DFT results

We ran DFT-HSE06 on Cd2GeSiO6 in R3 (+2.4% uniaxial strain along [0001]) and found that its calculated minimum direct energy gap is 3.703 eV. We ran WC on delafossite AgInO2 in R-3m and found that its calculated minimum direct energy gap is 1.000 eV. In experiments on it, the smallest direct gap is 3.0 eV (3-layer polytype, powder, diffuse reflectance). When α-Si3N4 in P31c (-1% biaxial strain in the (0001) plane) is calculated with HSE06@PBE, the calculated minimum direct energy gap is 6.351 eV. Experiment gives unstrained Si3N4 (P31c) an optical gap of 5.6 eV (powder, diffuse reflectance edge). When Ba2LaTaO6 in R-3 is calculated with GW (G₀W₀@PBEsol), the calculated minimum direct energy gap is 5.338 eV. When cubic SnTiO3 in Pm-3m (on the lattice of PbTiO3) is calculated with DFT-HSE06, the calculated minimum direct energy gap is 2.078 eV. We ran PBE0@PBE on CsRbBi2F8 in P2/m (remark: doubtful: the k-points may have missed a band edge, or a crossing of bands) and found that its calculated minimum direct energy gap is 6.861 eV. When tetragonal zircon BiVO4 (at 6 GPa) is calculated with DFT-HSE06, the calculated minimum direct energy gap is 3.387 eV. When Sr2SbNbO6 in Pmm2 is calculated with DFT-HSE06, the calculated minimum direct energy gap is 1.911 eV. When Hf5SiN8 in F-43m is calculated with HSE06@PBE, the calculated minimum direct energy gap is 2.280 eV. When cinnabar (HgS) in P3_221 is calculated with DFT-HSE06, the calculated minimum direct energy gap is 2.209 eV. Experiment gives it a band gap of 2.0 eV (hexagonal, 300 K). When Ga2AlP3 in I-4m2 (at 4 GPa) is calculated with GW (G₀W₀@PBE), the calculated minimum direct energy gap is 2.450 eV. We ran DFT-PBEsol on rutile SnO2 in P42/mnm (remark: doubtful: two programs disagree under PBEsol) and found that its calculated minimum direct energy gap is 0.877 eV. Experiment gives it a band gap of 3.5 eV (rutile). We ran DFT-r2SCAN on Cd5SSe2Te2 in R3m and found that its calculated minimum direct energy gap is 0.471 eV. We ran DFT-PBE on a nanosheet of ScSbSeTe2 (on the lattice of AsSbSeTe2) and found that its calculated minimum direct energy gap is 1.062 eV. When AgInSeTe in I2_12_12_1 is calculated with DFT-PBE (remark: doubtful: the gap is so narrow that the bands may be crossed or inverted), the calculated minimum direct energy gap is 0.061 eV. We ran PBE+D3(BJ) on W3MoS2Se6 in Pm (+1.5% uniaxial strain along [010]) and found that its calculated minimum direct energy gap is 1.194 eV. When HfO2 in P42/nmc is calculated with DFT-PBE, the calculated minimum direct energy gap is 4.944 eV. Measurements on HfO2 (monoclinic, P21/c) find a smallest direct gap of 5.61 eV (powder, 300 K, diffuse reflectance). We ran DFT-PBEsol on Cd3BeS2Se2 in Cmm2 and found that its calculated minimum direct energy gap is 1.286 eV. When ilmenite-type LiTaO3 is calculated with PBE0@PBE, the calculated minimum direct energy gap is 6.997 eV. Measurements on LiTaO3 (R3c) find a smallest direct gap of 4.9 eV (298 K). When GaAl5P6 in Pmm2 is calculated with DFT-PBEsol, the calculated minimum direct energy gap is 1.433 eV. When a nanosheet of SnZnSSe (on the lattice of SnCdSSe) is calculated with DFT-PBEsol, the calculated minimum direct energy gap is 0.529 eV. When WMoO6 in P4mm (+1% biaxial strain in the (001) plane) is calculated with HSE06@PBE, the calculated minimum direct energy gap is 1.799 eV. When elpasolite Cs2NaLaCl6 in Fm-3m is calculated with PBE0@PBE, the calculated minimum direct energy gap is 7.276 eV. We ran DFT-HSE06 on rock-salt CaS in Fm-3m and found that its calculated minimum direct energy gap is 4.531 eV. In experiments on it, the smallest direct gap is 5.3 eV.